InGa3Se4 (space group P63mc), Cd-for-Ga substitution (site 3 of 3), 1 of 18 replaced by HSE06+D3(BJ) -> computed largest spacing between adjacent energy levels near the Fermi level 0.955 eV, computed energy separation between the highest filled and lowest empty states 0.000 eV, largest on-site spin moment 0.123 μB
Cd8S7Se (space group Pmm2), neutral vacancy on the S sublattice (site 2 of 5), 32-atom host supercell by GGA-PBEsol -> computed largest spacing between adjacent energy levels near the Fermi level 1.414 eV, computed energy separation between the highest filled and lowest empty states 1.414 eV
RbMnI3 (space group P-1) by r²SCAN -> computed largest spacing between adjacent energy levels near the Fermi level 3.174 eV, computed energy separation between the highest filled and lowest empty states 3.174 eV
Rb2MnHgCl6 (space group R-3) by HSE (remark: not the ground state) -> computed largest spacing between adjacent energy levels near the Fermi level 1.711 eV, computed energy separation between the highest filled and lowest empty states 1.711 eV, largest on-site spin moment 4.553 μB
MoTe2, sheet by HSE -> computed largest spacing between adjacent energy levels near the Fermi level 1.495 eV, computed energy separation between the highest filled and lowest empty states 1.495 eV
CaSnO3 (space group R-3), Re-for-Sn substitution, 1 of 8 replaced by CAM-B3LYP (remark: doubtful) -> computed largest spacing between adjacent energy levels near the Fermi level 5.471 eV [experiment: undoped CaSnO3 (R-3): band gap 4.4 eV (powder, optical absorption)]
Sr2Zn2Sb2O (space group P63/mmc), neutral vacancy on the Sr sublattice (3-fold site), 42-atom host supercell by HSE (remark: doubtful: a hybrid seldom loses a moment, so this one has probably kept a false state from its start) -> computed largest spacing between adjacent energy levels near the Fermi level 1.022 eV, computed energy separation between the highest filled and lowest empty states 0.000 eV, total magnetization of the cell 0.000 μB, largest on-site spin moment 0.000 μB
MgZn7O8 (space group C2), neutral vacancy on the Zn sublattice (site 1 of 4), 32-atom host supercell by WC -> computed largest spacing between adjacent energy levels near the Fermi level 1.262 eV, computed energy separation between the highest filled and lowest empty states 0.000 eV
In3Al2Sb5 (space group Cm), neutral In-on-Sb antisite (site 3 of 3), 30-atom host supercell by rSCAN -> computed largest spacing between adjacent energy levels near the Fermi level 0.377 eV, computed energy separation between the highest filled and lowest empty states 0.000 eV
Ba3SrO4 (space group Cmmm), S substituting for O (next to 4 Ba and 2 Sr), 25% S by HSE -> computed largest spacing between adjacent energy levels near the Fermi level 3.548 eV, computed energy separation between the highest filled and lowest empty states 3.548 eV
Li2PbSnS2Se2 (space group C2) by HSE -> computed largest spacing between adjacent energy levels near the Fermi level 2.574 eV, computed energy separation between the highest filled and lowest empty states 2.574 eV
RbSbS2 (space group P-1), Pb-for-Sb substitution (site 2 of 2), 25% Pb doping by HSE -> computed largest spacing between adjacent energy levels near the Fermi level 1.965 eV, computed energy separation between the highest filled and lowest empty states 0.000 eV
Cd7ZnS8 (space group Imm2) by r²SCAN -> computed largest spacing between adjacent energy levels near the Fermi level 0.734 eV, computed energy separation between the highest filled and lowest empty states 0.734 eV
Sc2GaAlN4 (space group Cm), Zn-for-Al substitution, 1 of 4 replaced by HSE -> computed largest spacing between adjacent energy levels near the Fermi level 2.949 eV, computed energy separation between the highest filled and lowest empty states 0.000 eV
In4Ga3BP8 (space group P2) by HSE -> computed largest spacing between adjacent energy levels near the Fermi level 1.593 eV, computed energy separation between the highest filled and lowest empty states 1.593 eV
Mg2Cd4Se3Te3 (space group Cm), neutral vacancy on the Cd sublattice (site 1 of 4), 36-atom host supercell by HSE -> computed largest spacing between adjacent energy levels near the Fermi level 1.768 eV, computed energy separation between the highest filled and lowest empty states 0.000 eV
orthorhombic SiS2 (space group Ibam), I substituting for S, 1 in 24 by HSE06+D3(BJ) -> computed largest spacing between adjacent energy levels near the Fermi level 2.437 eV, computed energy separation between the highest filled and lowest empty states 0.775 eV, total magnetization of the cell 1 μB, largest on-site spin moment 0.139 μB
Sc3GaO6 (space group R-3), Pb-for-Sc substitution, 1 of 12 replaced by WC -> computed largest spacing between adjacent energy levels near the Fermi level 2.126 eV, computed energy separation between the highest filled and lowest empty states 0.000 eV
YSiO (space group R-3m), neutral vacancy on the O sublattice, 24-atom host supercell by DFT-LDA -> computed largest spacing between adjacent energy levels near the Fermi level 0.461 eV, computed energy separation between the highest filled and lowest empty states 0.151 eV
Li2LaBiSe4 (space group P2/m), Sb-for-Se substitution (next to 2 Bi, 1 La and 3 Li), 1 of 16 replaced by HSE12 -> computed largest spacing between adjacent energy levels near the Fermi level 0.536 eV, computed energy separation between the highest filled and lowest empty states 0.000 eV
Rb2HgC4N4 (space group Fd-3m), B-for-C substitution, 1 of 16 replaced by DD-r²SCANH (remark: doubtful) -> computed largest spacing between adjacent energy levels near the Fermi level 4.764 eV
Ba7F12Cl2 (space group P-6), Br-for-Cl substitution (18-fold site), 1 of 4 replaced by HSE -> computed largest spacing between adjacent energy levels near the Fermi level 7.264 eV, computed energy separation between the highest filled and lowest empty states 7.264 eV
Zn7S5Te2 (space group P1) by HSE -> computed largest spacing between adjacent energy levels near the Fermi level 1.921 eV, computed energy separation between the highest filled and lowest empty states 1.921 eV
InGaPSb (space group P3m1), Sn-for-P substitution, 1 of 9 replaced by r²SCAN -> computed largest spacing between adjacent energy levels near the Fermi level 0.327 eV, computed energy separation between the highest filled and lowest empty states 0.000 eV